DFT results

| crystal | space group | case | functional | remark | result | observed |
|---|---|---|---|---|---|---|
| triclinic Al₂GaInSc₈N₁₂ | P1̄ | - | r2SCAN meta-GGA | - | harmonic average of the effective mass of holes over crystal directions 0.716 m_e; mixing enthalpy with respect to C2/m Sc₄InAlN₆ and C2/m Sc₄GaAlN₆ 5.517 meV/atom | - |
| galena (lead monosulfide) | - | - | DFT (PBE) | - | V/N 27.1 Å3/atom | volume = 26.15 Å³/atom (diffraction) |
| pyrochlore indium digermanate | - | neutral O vacancy (4-fold site), 44-atom supercell, elemental reference states | r2SCAN+rVV10 | doubtful: it includes the strain energy of another functional's geometry | E_form 4.60 eV | - |
| zircon-type lutetium orthoarsenate | - | neutral As vacancy, 48-atom supercell, elemental reference states | DFT (PBE) | doubtful: it includes the strain energy of another functional's geometry | E_form 7.25 eV | - |
| orthorhombic CoFeMn | Fmm2 | - | DFT (PBE) | - | magnetic moment 1.96 Bohr magnetons per atom | - |
| (001)-oriented cubic copper diselenide surface | Pa3̄ | t_film = 12.1 Å | DFT (PBE) | - | electron work function 4.94 eV | - |
| (112̄0)-oriented rhombohedral AuCoSi₄ surface | R3̄m | t_film = 5.9 Å | DFT (PBEsol) | - | electron work function 4.77 eV | - |
| orthorhombic Ti₂Ni₂GePt | Pmn2₁ | - | DFT (PBEsol) | - | formation energy from the elements -0.58 eV/atom | - |
| PdPtSe₂S₂ | - | 2D sheet | r2SCAN meta-GGA | doubtful | EA 4.34 eV | - |
| Hf3ZrN4 | Pm-3m | - | MS2 | - | formation energy from the elements -1.86 eV/atom | - |
| hexagonal molybdenum monoarsenide | P6₃/mmc | neutral Mo vacancy (site 1 of 2), calculated in a cell of 32 atoms | DFT-LDA | - | near-Fermi-level density of states (DOS, window half-width ≈ 0.4 eV) 0.518 states/eV per atom | - |
| (110)-oriented cubic aluminium nitride surface | F4̄3m | t_film = 6.2 Å | HSE06@PBE | - | calculated min. direct gap 3.959 eV | AlN (F-43m): smallest direct gap = 5.93 eV (film, spectroscopic ellipsometry) |
| cubic dinickel orthosilicate | Fd3̄m | In-on-Si substitution, substituted fraction x = 1/4 | DFT-LDA | doubtful: the moment doesn't fit the electron count, so bands are partly filled on this k-mesh | calculated energy of the lowest unoccupied state relative to the highest occupied state 0.000 eV | - |
| SnSiGe2 | R3m | neutral Sn vacancy (site 1 of 2), 32-atom cell | DFT-LDA | - | near-Fermi-level density of states (DOS, window half-width ≈ 0.4 eV) 0.238 states/eV per atom | - |
| MgAl4 | P-1 | (010) surface, 9.4 Å film | DFT (PBEsol) | - | electron work function 4.09 eV | - |
| (110)-oriented tetragonal NiRuGe₂ surface | P4/mmm | t_film = 8.6 Å | DFT (PBE) | - | surface energy γ 0.71 J/m2 | - |